Computed values

rhombohedral ordered RuGe0.25Sn0.75 [R3, #146] by PET-MAD-S 1.6 (machine-learned potential) → Voigt–Reuss–Hill shear modulus 62.36 GPa, VRH Young's modulus 162.9 GPa, elastic stiffness constant C11 227.5 GPa, elastic stiffness constant C12 97.68 GPa, elastic stiffness constant C13 90.11 GPa, elastic stiffness constant C33 249.0 GPa
hexagonal boron nitride [P-6m2, #187], (0001) in-plane biaxial strain of -1.6% by r2SCAN+rVV10 → average volume per atom 8 Å^3/atom [experimental value: unstrained BN (F-43m): volume = 5.91 Å³/atom (diffraction)]
rock-salt titanium(III) nitride, (110) in-plane biaxial strain of -0.75% by MEAM (force field) → lowest zone-center optical phonon frequency (negative if imaginary) 544.5 1/cm
VO [I4/mmm], +5.4% shear strain between [110] and [001] by PBE → average nearest-neighbour interatomic distance 2.136 Å, distance from vanadium to the closest atom in its first coordination shell 2.136 Å, d_max from V to its first coordination shell 2.147 Å